DFT results

Task: estimate the PBE+D3(BJ) result for WMoSe<sub>4</sub> [#187] ((0001)-plane biaxial strain: +1%).
Answer: average volume per atom 20.1 Å³/atom

Task: estimate the PBE+U result for Rb<sub>2</sub>Mn<sub>3</sub>Ge<sub>5</sub>O<sub>14</sub> [#1].
Answer: average volume per atom 15.1 Å³/atom

Task: estimate the PBE result for Rb<sub>2</sub>MoO<sub>4</sub> (dirubidium molybdate) [#12] (+3% uniaxial deformation along [100]).
Answer: average volume per atom 21.6 Å³/atom
As measured, unstrained Rb2MoO4 (C2/m) has a volume of 20.24 Å³/atom (diffraction).

Q: What does PBEsol give for Hf<sub>5</sub>C<sub>4</sub>N [#166]?
A: The average volume per atom is 12.1 Å³/atom.